First-principles data

Within r²SCAN+rVV10, antifluorite disilver telluride is found to have an average volume per atom of 24.4 Å³ per atom. In experiments on Ag2Te (P21/c), the volume is 22.58 Å³/atom (295 K, diffraction). PbK$_4$O$_4$ [Cmcm] was studied in r²SCAN, where its formation energy from the elements equals -1.35 eV per atom.